DFT results

* Hf2TiSe2Te4, neutral Ti-on-Te antisite (next to 3 Hf) in a sheet, 27-atom cell, from the pure elements: PBEsol formation energy 3.4 eV
* Pt2MgGa2 (space group Cm): r2SCAN average DOS within approximately ±0.4 eV of the Fermi level 0.320 states/eV per atom, ΔH_mix relative to Pt2Mg3 (P-3m1) and Pt2Ga3 (P-3m1) -65.32 meV atom⁻¹
* BiS2 (bismuth disulfide) (space group C2/m): r2SCAN+rVV10 computed largest eigenvalue gap in the neighborhood of the Fermi level 1.288 eV, computed HOMO-LUMO gap 1.288 eV [measured: band gap 1.1 eV (monoclinic high-pressure phase, powder, UV-Vis-NIR spectroscopy)]
* ordered Cs0.2Rb0.8I (space group Immm): r2SCAN cell volume per atom 52 Å3/atom